Simulation summary

crystal & symmetry & case & method & remark & mean atomic volume [Å³ per atom] & observed \\
\hline
cubic cesium indium chromium bromide (Cs$_2$InCrBr$_6$) & No. 225 & - & HSE06 & not the ground state & 36.1 & - \\
orthorhombic Zr$_{10}$Cu$_4$InGa intermetallic & No. 65 & - & MACE-MPA-0 (machine-learned potential) & - & 19.4 & - \\
2H-ZnS & - & - & r2SCAN & - & 19.6 & volume 19.81 Å³/atom (diffraction) \\
tetragonal ZrTiIr$_4$Cu$_2$ intermetallic & No. 123 & (100) in-plane biaxial strain of -2% & PBEsol & - & 13.9 & - \\
trigonal HfSn$_3$S$_7$Te & No. 156 & - & rev-vdW-DF2 & - & 23.9 & - \\
tetragonal CoZn intermetallic & No. 123 & - & r2SCAN & doubtful: it relaxed to a cell whose proportions differ from the given one's by over 8% & 12.1 & - \\
orthorhombic Sr$_2$ZnPAs & No. 36 & pressurized to 4 GPa & r2SCAN & - & 24.5 & - \\
rhombohedral Sc$_8$Sn$_4$TeSe$_3$ & No. 166 & - & r2SCAN & - & 23.7 & - \\